crystal & symmetry & system & expt. & method & remark & result \\
\hline
(100)-oriented TiYGe surface & P4/nmm & 4.0 Å thick film & - & revPBE & - & work function 2.35 eV \\
Sn2SSe & Pmn2_1 & Br_S, 1 in every 8 substituted & - & r²SCAN+rVV10 & - & calculated widest gap near the Fermi level 0.652 eV; calculated gap between filled and empty levels 0.000 eV \\
TaNbMo2Al12 & Pmmm & Ni substituting for Al (site 2 of 6), 8.33% Ni & - & PBEsol & - & density of states within about 0.4 eV of the Fermi level 0.425 states/eV per atom; spin polarisation near the Fermi level -7.58 %; net spin moment of the cell 0.310 μB; largest spin moment on one atom 0.189 μB \\
yttrium orthoaluminate & R-3c & - & YAlO3 (perovskite, Pnma): formation enthalpy -1813.4 kJ/mol (298 K) & LDA & doubtful: it includes the strain energy of another functional's geometry & energy of formation -3.84 eV per atom \\
BaSi6N8O & Imm2 & v_Si^× (next to 4 N), supercell size: 32 atoms & - & r2SCAN & - & calculated widest gap near the Fermi level 3.309 eV; calculated gap between filled and empty levels 0.516 eV \\
WTaS2Se2 & P3m1 & P_S (next to 3 W), 1 in every 8 substituted & - & rev-vdW-DF2 & - & substitution energy 1.74 eV \\
(11-20)-oriented Ga2NP surface & R3m & 5.3 Å thick film & - & PBEsol & - & ionization potential 5.21 eV \\
ZrHfCo4Si4 & Cmmm & - & - & PBEsol & - & density of states within about 0.4 eV of the Fermi level 0.559 states/eV per atom \\
Sn4S6TeSe & R3m & - & - & r2SCAN & - & hole mass (harmonic mean over directions) 0.933 m_e; shear modulus (Hill average) 26.02 GPa; Young's modulus (Hill average) 64.68 GPa; highest zone-centre vibration of the computed cell 302.9 cm⁻¹; Poisson's ratio (Hill average) 0.243; longitudinal speed of sound in a polycrystal 4.016 km/s \\
Cs2TeSeO8 & I-4m2 & - & - & PBE & - & density of states within about 0.4 eV of the Fermi level 0.807 states/eV per atom \\
WNbSe3Te & P3m1 & (0001) biaxial strain, ε∥ = -1% & - & rev-vdW-DF2 & - & lattice constant a 3.401 Å; lattice constant c 13.19 Å \\
Ga3AlO6 & Cm & - & Al0.5Ga1.5O3 (alloy, monoclinic beta, C2/m): band gap 5.15 eV (film, XPS energy loss onset) & HSE06@PBE & - & calculated band gap 4.50 eV \\
(010)-oriented Ru2GeSi surface & Pmn2_1 & 11.7 Å thick film & - & PBEsol & - & density of states within about 0.2 eV of the Fermi level 0.638 states/eV per atom \\
Ba2Pd7Hg3O14 & C2/m & Sn substituting for Pd (site 4 of 4), 1 in 7 & - & r2SCAN & - & density of states within about 0.4 eV of the Fermi level 0.200 states/eV per atom \\
(001)-oriented Ag2Li surface & P2/m & 6.7 Å thick film & - & optB86b-vdW & doubtful & density of states within about 0.2 eV of the Fermi level 0.332 states/eV per atom \\
Ti3Nb3Bi2 & R32 & - & - & PBEsol & - & bulk modulus 143 GPa \\
HfSnGe2Si2N8 & Pm & - & - & PET-MAD-S 1.6 (machine-learned potential) & - & shear modulus (Hill average) 37.73 GPa; Young's modulus (Hill average) 105.7 GPa; highest zone-centre vibration of the computed cell 990.9 cm⁻¹; Poisson's ratio (Hill average) 0.401; longitudinal speed of sound in a polycrystal 6.413 km/s; transverse speed of sound in a polycrystal 2.606 km/s \\
indium monotelluride & R3m & 2D slab, layer number N = 1 & - & r²SCAN+rVV10 & - & ionization potential 5.74 eV \\
(110)-oriented alpha-copper indium diselenide surface & - & 8.2 Å thick film & - & MS2 & doubtful: it includes the strain energy of another functional's geometry & surface energy 0.37 J/m² \\
(010)-oriented LuLa3O6 surface & Cm & 5.8 Å thick film & - & r²SCAN+D3(BJ) & doubtful: the cell's symmetry or starting geometry may have kept it from a lower structure & calculated band gap 2.98 eV \\
MoTiS4 & Cm & - & - & PET-MAD-S 1.6 (machine-learned potential) & doubtful: it includes the strain energy of another functional's geometry & energy of formation -1.12 eV per atom \\
(010)-oriented β-tungsten diphosphide surface & - & 11.1 Å thick film & - & PBEsol & - & mean distance to the nearest neighbour 2.274 Å; distance between the film's outermost nuclei 10.15 Å; shortest distance between two atoms 2.145 Å \\
1T-hafnium disulfide & P-3m1 & 2D slab, N = 4 layers & - & PET-OMat-S+D3(BJ) (machine-learned potential) & - & cleavage energy 0.43 J/m² \\
HgZn3S4 & P-4m2 & Sb substituting for Hg, under +1.2% of biaxial strain in the (001) plane (on the ordered crystal's own axes), 1 in 4 & - & PBEsol & - & lattice constant a 3.903 Å; lattice constant c 11.13 Å; mean distance from the doped site to its 4 nearest neighbours 2.681 Å; change in volume per atom 1.992 % \\
Ga2InAs3 & Cm & Se_As (next to 4 Ga), biaxial ε∥ = +0.8% in (10-10) ({211} in cubic indices), 1/12 substitution & - & PBEsol & - & lattice constant a 7.145 Å; lattice constant b 4.137 Å; lattice constant c 10.17 Å; mean distance from the doped site to its 4 nearest neighbours 2.596 Å; change in volume per atom 1.150 % \\
BAs & Fmm2 & sheet, 1 layer & - & LDA & - & ionization potential 5.13 eV \\
GeTiO3 & R-3 & 2D slab, N = 2 layers & - & r2SCAN & doubtful: the cells may differ in a second way, such as a distortion that only some of them made, so their differences needn't come from the stated change & electron affinity 4.18 eV \\
SnSi2Ge3 & I-4m2 & - & - & PET-OMat-S (machine-learned potential) & - & lowest optical phonon at the zone centre (negative if imaginary) 61.90 cm⁻¹ \\
NaAgO & F-43m & - & NaAgO (I-4m2): volume 17.37 Å³/atom (diffraction) & RPBE & - & volume 16.4 Å³ per atom \\
(001)-oriented Al2CuMg surface & Cmcm & 7.0 Å thick film & - & r2SCAN & - & work function 4.03 eV \\
(110)-oriented B2 YMg surface & - & 16.1 Å thick film & - & LDA & - & work function 3.93 eV \\
(0001)-oriented epsilon-iron surface & - & 7.7 Å thick film & Fe (phase not stated): mean surface energy 2.1 J/m² (generally measured just below melting point) & LDA & doubtful & surface energy 3.69 J/m² \\